When Tm2Mn2O7 (Fd-3m) is measured, the saturation moment per atom is 0.8636 μB (powder, 5 K, magnetization versus field). Within r2SCAN, pyrochlore Tm$_2$Mn$_2$O$_7$ (remark: 4f moments left out) is found to have a net magnetic moment of 0.55 μB/atom.
In experiments on Ga2O3 (C2/m), the volume is 10.44 Å³/atom (273 K, diffraction). beta-Ga$_2$O$_3$ in C2/m, #12 was studied in HSE06, where its volume equals 10.5 Å³/atom.
Ti6ON in P-31c was studied in r2SCAN, where its bulk modulus equals 165 GPa.
Li$_7$W$_5$O$_{16}$ in P1, #1 was studied in r²SCAN+U+rVV10, where its lowest optical vibration equals 66 cm⁻¹.
the Pb$_2$Te$_3$ (10$\bar{1}$) surface in C2/c, #15 was studied in r²SCAN+rVV10, where its surface energy equals 0.31 J/m2.
Within r2SCAN, the NaSrLaF$_6$ (10$\bar{1}$0) surface in P3, #143 (remark: may be polar) is found to have a surface energy of 0.74 J/m2.
Dy$_2$Cr$_2$C$_3$ in C2/m, #12 was studied in r2SCAN, where its shear modulus equals 78 GPa and its Young's modulus equals 200 GPa.
Within r²SCAN, with independent particles, Ir$_6$Al$_2$B in Fm$\bar{3}$m, #225 is found to have a film's extinction coefficient k at 365 nm of 2.95 and a film's refractive index n at 365 nm of 2.40.
2H-AgCoO$_2$ was studied in r²SCAN+U, where its bulk modulus equals 188 GPa.
Experiment gives CaH2 (Pnma) a density of 1.9 g/cm³ (orthorhombic, calculated from unit cell). Within optB86b-vdW, cotunnite-type CaH2 in Pnma is found to have a density of 2.01 g/cm³ and an energy above competing phases of -346 meV/atom.
zinc-blende BeTe was studied in a calculation of effective masses (r²SCAN on HSE06+D3's structure, without spin-orbit coupling), where its electron mass in the lightest direction equals 0.36 mₑ, its electron mass in the heaviest direction equals 0.36 mₑ, its density-of-states mass of the electrons equals 0.99 mₑ, its electrons' distance to the next band at their edge equals 0.70 eV, its electrons' least distance to the next band, among the states near their edge equals 0.70 eV and its distance from the electrons' edge to the other spin's equals 0.00 eV.
Within strained cells' levels (r²SCAN, without spin-orbit coupling), Ag$_2$MgGeS$_4$ in I$\bar{4}$, #82 is found to have an electrons' deformation potential of 4.4 eV.